crystal  symmetry  case  method  remark  result  measured
cubic CdCu4Er  F-43m, cubic  -  PBE  4f moments left out  net magnetic moment μ 0.0 μ_B/atom  -
monoclinic NbCeBa2O6  C2/m, monoclinic  -  r²SCAN+U  -  mass density 6.27 g cm⁻³; energy relative to competing phases -31 meV per atom  -
monoclinic Co2SeS3  P21, monoclinic  -  r2SCAN  -  mass density 5.47 g cm⁻³; energy relative to competing phases 22 meV per atom; atomisation energy per atom 3.88 eV/atom; density of states at the Fermi level 0.27 per eV per atom  -
hexagonal BF3  P63/m, hexagonal  -  r²SCAN+D4  -  magnitude of the lattice energy 29.6 kJ/mol  -
monoclinic TiAgTlF7  P21, monoclinic  -  r²SCAN+U  -  formation enthalpy -2.6 eV/atom  -
AgNO3  Pnma  -  r2SCAN  -  volume 13 Å^3/atom  AgNO3 (Pbca): volume = 12.97 Å³/atom (diffraction)
Cu3Au-type InNi3  -  -  PBEsol  -  theoretical energy gap 0.0 eV  InNi3 (P63/mmc): band gap = 0 eV (a metal, no gap)
monoclinic CrTlCl3  C2/c, monoclinic  -  r²SCAN+U+rVV10  -  volume 24 Å^3/atom  -
orthorhombic BaB4O7  Pmn21, orthorhombic  -  an optimally tuned hybrid with spin-orbit coupling  -  theoretical energy gap 10.4 eV  -
Pb2TiReO6  C2/m  -  r2SCAN  -  net magnetic moment μ 0.0 μ_B/atom  -
tetragonal UPbBaO6  P4/nmm, tetragonal  -  r2SCAN  -  formation enthalpy -2.5 eV/atom  -
tetragonal LaOSe  I41/acd, tetragonal  -  r²SCAN+rVV10  -  formation enthalpy -2.9 eV/atom  -
ScVO4  P2/c  -  HSE06  -  theoretical energy gap 3.4 eV  ScVO4 (I41/amd): optical gap = 3.49 eV (77 K, lowest band of the luminescence excitation spectrum)
monoclinic Li3InCl6  C2/m  -  r2SCAN  -  mass density 2.72 g cm⁻³; energy relative to competing phases 20 meV per atom; atomisation energy per atom 3.27 eV/atom  -
Ni2V5S10  C2/m  -  r2SCAN  -  mass density 4.12 g cm⁻³; energy relative to competing phases 27 meV per atom; atomisation energy per atom 4.67 eV/atom; density of states at the Fermi level 0.29 per eV per atom  -
LuSI  Pmmn  -  PBE  -  mass density 5.00 g cm⁻³; energy relative to competing phases -28 meV per atom; atomisation energy per atom 4.61 eV/atom  LuSI (hexagonal): density = 5.7 g/cm³ (X-ray density)
orthorhombic V3CAs  Pnma, orthorhombic  spin-paired calculation  r2SCAN  -  theoretical energy gap 0.0 eV  -
tetragonal Cu2BaAs2  I4/mmm, tetragonal  -  LDA  -  formation enthalpy -0.6 eV/atom  -
tetragonal SnMgK2Se4  I-42m, tetragonal  -  PBE  -  theoretical energy gap 1.9 eV  -
hexagonal SrBa2Na3P3  P-62m, hexagonal  -  HSEsol  -  net magnetic moment μ 0.0 μ_B/atom  -
orthorhombic PdKCsAs2  Cmcm, orthorhombic  -  r2SCAN  -  net magnetic moment μ 0.0 μ_B/atom  -
MgVO3  R-3  double counting: following, kelvin: 600  PBEsol+DMFT at 600 K, paramagnetic  -  DMFT gap in the paramagnetic phase 0.0 eV; maximum persistent local magnetic moment along one axis in the paramagnetic state (DMFT) 0.9 μB; max. local √⟨m_z²⟩ (DMFT) 1.53 μB  -
cubic GaCuK2Cl6  Fm-3m, cubic  -  r²SCAN+rVV10  -  theoretical energy gap 0.0 eV  -
cubic AcNiO3  Pm-3m, cubic  -  r²SCAN+U  -  mass density 9.30 g cm⁻³; energy relative to competing phases -76 meV per atom; density of states at the Fermi level 0.12 per eV per atom  -